Calculated properties

[B3LYP] TlCl in Pm-3m: elastic constant C33 = 38.6 GPa, elastic constant C44 = 2.6 GPa, elastic constant C66 = 2.6 GPa [observed: C44 7.84 GPa (cubic, single crystal, 298 K)]
[OFR2] η-TiNi₃: elastic constant C33 = 403 GPa, elastic constant C44 = 94.4 GPa, elastic constant C66 = 112 GPa
[rVV10] AlB2-type ScB2 in P6/mmm: elastic constant C33 = 369 GPa, elastic constant C44 = 180 GPa, elastic constant C66 = 220 GPa
[revPBE+D3] rock-salt YbSe in Fm-3m: elastic constant C33 = 168 GPa, elastic constant C44 = 29.4 GPa, elastic constant C66 = 29.4 GPa
[DFT (PBE)] rutile TiO2 in P42/mnm: elastic constant C33 = 474 GPa, elastic constant C44 = 115 GPa, elastic constant C66 = 212 GPa [observed: C33 469.9 GPa (rutile, single crystal), C44 123.8 GPa (single crystal, 300 K), C66 194 GPa (rutile, single crystal, 293 K)]
[HSE06+D3] rocksalt YS: elastic constant C33 = 285 GPa, elastic constant C44 = 25.6 GPa, elastic constant C66 = 25.6 GPa [observed: C44 30 GPa]
[BLYP] orthorhombic NaMgF₃ in Pnma: elastic constant C33 = 116 GPa, elastic constant C44 = 37.9 GPa, elastic constant C66 = 40.7 GPa
[AM05] CuSe3Br in Pmna: elastic constant C33 = 39.3 GPa, elastic constant C44 = 11.2 GPa, elastic constant C66 = 2.9 GPa